Simulation summary

evGW0 run on SnMo2O8 in P-3m1 finished: computed band gap = 6.5 eV
DD-r²SCANH with spin-orbit coupling run on CdBe₄Te₅ in I4̄m2 finished: computed band gap = 2.5 eV
hybrid DFT (HSE06) run on Li₂Ca₃Mg₂Al₂N₆ in P2₁/c finished: computed band gap = 3.9 eV
hybrid DFT (HSE06) run on Mn₂AlSi₂ in C2/m finished: computed band gap = 0.0 eV
hybrid DFT (HSE06) run on TlAgCd2Se4 in I-4 finished: computed band gap = 0.6 eV
r²SCAN+rVV10 run on Na₂Tb₃Mg₂B₄ in P3̄m1 (remark: 4f levels left out) finished: computed band gap = 0.0 eV
r²SCANh run on Cu12Zn6GeSi5Te12S12 in C2 finished: computed band gap = 1.5 eV
hybrid DFT (HSE06) run on GdIn₁₃Se₂₁ in R3 finished: computed band gap = 1.4 eV
hybrid DFT (HSE06) run on TlSe-type TlInS₂ finished: computed band gap = 1.5 eV; vs expt.: TlInS2 (C2/c): band gap 2.2 eV (indirect)
r²SCAN+U run on Sr₈MgFe₄WO₂₀ in P4/n finished: computed band gap = 0.0 eV
hybrid DFT (HSE06) run on Ga₂Te₃ in I4̄2d finished: computed band gap = 1.2 eV; vs expt.: Ga2Te3 (sphalerite, F-43m): band gap 1.35 eV (298 K)
r²SCAN+rVV10 run on Ba₄Te₃Br in I4/mmm finished: computed band gap = 0.0 eV
hybrid DFT (HSE06) run on Gd(C₂H₃O₂)₂(HCO₂)·2H₂O in P2₁/m finished: computed band gap = 6.8 eV
DFT (r2SCAN) run on SiSe₂ in I4̄3m finished: computed band gap = 3.1 eV; vs expt.: SiSe2 (phase not stated): band gap 2.4 eV
DFT (r2SCAN) run on TaFe4Al2 in R-3m finished: computed band gap = 0.0 eV
OFR2 run on Pt8AlGe7 in Pm finished: computed band gap = 0.0 eV
hybrid DFT (HSE06) run on Li2CdGeO4 in I-42m finished: computed band gap = 3.9 eV
DFT (r2SCAN) run on VCu in P4/nmm finished: computed band gap = 0.0 eV
hybrid DFT (HSE06) run on InAs₃O₉ in P2₁/c finished: computed band gap = 4.7 eV
hybrid DFT (HSE06) run on PtSbI in P1̄ finished: computed band gap = 0.3 eV
hybrid DFT (HSE06) run on Cd₁₄AuScZr₂Ti₁₄O₄₈ in R3 finished: computed band gap = 3.5 eV
hybrid DFT (HSE06) run on Na₃Lu₅Ag₂O₁₀ in R3̄m finished: computed band gap = 4.0 eV
DFT (r2SCAN) run on GaTaO₄ in Cmmm finished: computed band gap = 2.5 eV; vs expt.: GaTaO4 (P2/c): band gap 4.61 eV (powder, diffuse reflectance)
hybrid DFT (HSE06) run on BaBeSiO₂F₄ in P2₁ finished: computed band gap = 7.6 eV
GW (G0W0@r²SCAN) run on Sc₂ON₂H₂ in P3̄m1 finished: computed band gap = 4.8 eV
hybrid DFT (HSE06) run on V₇S₈ in P3₁21 finished: computed band gap = 0.8 eV
hybrid DFT (HSE06) run on Li₃VSe₄ in I4̄2m finished: computed band gap = 2.1 eV
HSE06+D3 run on BaSrCuMgO₂SeF in P4/nmm finished: computed band gap = 3.0 eV
r²SCANh run on Ga7Al7BiAs13 in R3 finished: computed band gap = 1.7 eV
hybrid DFT (HSE06) run on NaCaSn₃GeAs₄ in Pm finished: computed band gap = 0.0 eV
r²SCAN+D3 run on Nb₂Sb₃S₄ in P2₁/m finished: computed band gap = 0.0 eV
hybrid DFT (HSE06) run on ZnGeN2 in P-4m2 finished: computed band gap = 2.5 eV; vs expt.: ZnGeN2 (Pna21): band gap 3.2 eV